{"compound": "Na2InBiI6", "space_group": "R3", "method": "r2SCAN", "theoretical widest gap in the density of states around E_F [eV]": 1.847, "theoretical highest occupied to lowest unoccupied eigenvalue gap [eV]": 1.847}
{"compound": "HfPtS3Se", "system": "2D sheet", "method": "HSE06", "length of lattice vector a [angstrom]": 3.619, "length of lattice vector b [angstrom]": 6.043, "thickness t measured between outermost atomic centres [angstrom]": 3.002}
{"compound": "Be2Si2AsP3", "space_group": "Pm, #6", "method": "r2SCAN", "Θ_D (elastic) [K]": 624.3}
{"compound": "Nb3WSi2C6", "space_group": "P3m1, #156", "system": "neutral Si vacancy (site 1 of 2), 36 atoms per supercell", "method": "revTPSS", "DOS within ~0.4 eV of E_F [states/eV per atom]": 0.449}
{"compound": "MgYNi2Si2", "space_group": "P-3m1", "method": "MACE-MPA-0 (machine-learned potential)", "heat of formation [eV atom⁻¹]": -0.65}
{"compound": "MgLaZnIn2", "space_group": "I-4m2, #119", "system": "Ag dopant on an In site, 1/10 substitution", "method": "HSE06", "energy of substitution [eV]": 0.44}
{"compound": "thortveitite-type Co2As2O7(110) surface", "system": "14.9 Å thick layer", "method": "PBEsol", "remark": "doubtful: the cells may differ in a second way, such as a distortion that only some of them made, so their differences needn't come from the stated change", "γ_surf [J/m^2]": 0.57}
{"compound": "Sc2AsS", "space_group": "R-3m, #166", "system": "Mo dopant on a Sc site, 1/14 substitution", "method": "r2SCAN", "energy of substitution [eV]": 4.02}
{"compound": "BeTlBr3", "space_group": "C2/m", "system": "(001) surface, 5.4 Å film", "method": "PBEsol", "E_vac − E_VBM [eV]": 6.58}
{"compound": "Y6ScAlN8", "space_group": "P2/m", "method": "HSE06", "theoretical widest gap in the density of states around E_F [eV]": 1.136, "theoretical highest occupied to lowest unoccupied eigenvalue gap [eV]": 1.136}
{"compound": "Sc4PtNi2Au", "space_group": "R-3m", "system": "(10-10) surface, 5.3 Å film", "method": "r2SCAN", "DOS within ~0.2 eV of E_F [states/eV per atom]": 0.761}
{"compound": "scheelite-type CaMoO4", "space_group": "I4_1/a, #88", "system": "Mg dopant on a Ca site, 1/8 substitution", "method": "r2SCAN", "theoretical widest gap in the density of states around E_F [eV]": 3.655, "theoretical highest occupied to lowest unoccupied eigenvalue gap [eV]": 3.655, "observed": "undoped CaMoO4 (tetragonal scheelite, I41/a): band gap 4.5 eV (single crystal, optical absorption)"}
{"compound": "Ta2WN3", "space_group": "P-6m2", "system": "(11-20) surface, 7.3 Å film", "method": "PBEsol", "vacuum work function [eV]": 4.61}
{"compound": "ZnIn2S4", "system": "Pb dopant on an In site (4-fold site) in a sheet, 1/8 substitution", "method": "HSE06", "remark": "doubtful", "total magnetic moment per cell [μB]": 0.492, "largest single-site spin moment (m_max) [μB]": 0.074}
{"compound": "RuCoCu2Al6(11-20) surface", "space_group": "P3m1, #156", "system": "8.2 Å thick layer", "method": "PBEsol", "DOS within ~0.2 eV of E_F [states/eV per atom]": 0.489}
{"compound": "Y4S3O4", "space_group": "Amm2, #38", "system": "neutral Y vacancy (site 2 of 3), 33-atom supercell, referenced to the pure elements", "method": "PBEsol", "defect formation enthalpy ΔH_f [eV]": 10.85}
{"compound": "La3NdTe4Cl4", "space_group": "I4mm", "method": "PBEsol", "mean atomic volume [Å³ per atom]": 27.2}
{"compound": "Fe7Ni3", "space_group": "C2/m, #12", "method": "PBEsol", "mean atomic volume [Å³ per atom]": 10.8}
{"compound": "MnNiSTe", "space_group": "R3m", "system": "sheet, 1 layer", "method": "r2SCAN", "remark": "doubtful", "DOS within ~0.2 eV of E_F [states/eV per atom]": 0.385, "spin polarisation of the electronic states near the Fermi level [%]": 53.51, "largest single-site spin moment (m_max) [μB]": 4.077}
{"compound": "Sn3Ge5S3Te5", "space_group": "Pm", "method": "HSE06", "theoretical widest gap in the density of states around E_F [eV]": 0.564, "theoretical highest occupied to lowest unoccupied eigenvalue gap [eV]": 0.564}
{"compound": "LaPd4In2(101) surface", "space_group": "I4/mmm, #139", "system": "8.7 Å thick layer", "method": "PBEsol", "vacuum work function [eV]": 4.50}
{"compound": "SrAgO2", "space_group": "P4/mmm", "system": "Au substituting for Ag, 1 in 8", "method": "HSE06", "remark": "doubtful: the cells may differ in a second way, such as a distortion that only some of them made, so their differences needn't come from the stated change", "DOS within ~0.4 eV of E_F [states/eV per atom]": 0.050}
{"compound": "NbCrW2Os12", "space_group": "P3m1", "method": "SG4", "mean atomic volume [Å³ per atom]": 14.2}
{"compound": "Mg3RuO6", "space_group": "R-3, #148", "system": "Os dopant on a Ru site (site 2 of 2), 1/4 substitution", "method": "PBEsol", "energy of substitution [eV]": -1.48}
{"compound": "CrAl3", "space_group": "I4/mmm, #139", "system": "Sb dopant on a Cr site, 1/8 substitution", "method": "HSE12s", "DOS within ~0.4 eV of E_F [states/eV per atom]": 0.277, "spin polarisation of the electronic states near the Fermi level [%]": -3.72, "total magnetic moment per cell [μB]": 3.735, "largest single-site spin moment (m_max) [μB]": 3.862}
{"compound": "CdHg4S4Te", "space_group": "I-4m2, #119", "method": "PBEsol", "mean atomic volume [Å³ per atom]": 26.9}
{"compound": "TaSn2", "space_group": "P3112", "system": "neutral Sn vacancy, 27-atom cell", "method": "r²SCAN+D3(BJ)-ATM", "DOS within ~0.4 eV of E_F [states/eV per atom]": 0.396}
{"compound": "Ru3Ni", "space_group": "P-6m2, #187", "system": "Cu dopant on a Ni site, 1/9 substitution", "method": "r²SCAN+rVV10", "energy of substitution [eV]": 0.15}
{"compound": "Ti3GaO", "space_group": "Cmcm, #63", "method": "PBEsol", "heat of formation [eV atom⁻¹]": -1.45}
{"compound": "Hf3TaRu2", "space_group": "P4/mmm, #123", "system": "neutral Hf vacancy (8-fold site), 24 atoms per supercell", "method": "HSE06", "DOS within ~0.4 eV of E_F [states/eV per atom]": 0.583}
{"compound": "ZrMoZn4", "space_group": "F-43m", "system": "neutral Zr-on-Zn antisite, 24-atom cell, from the pure elements", "method": "LDA", "remark": "doubtful: it includes the strain energy of another functional's geometry", "defect formation enthalpy ΔH_f [eV]": 0.91}
{"compound": "Mn2FeGe3", "space_group": "Cmmm, #65", "method": "PBEsol", "net magnetization [μ_B/atom]": 0.88}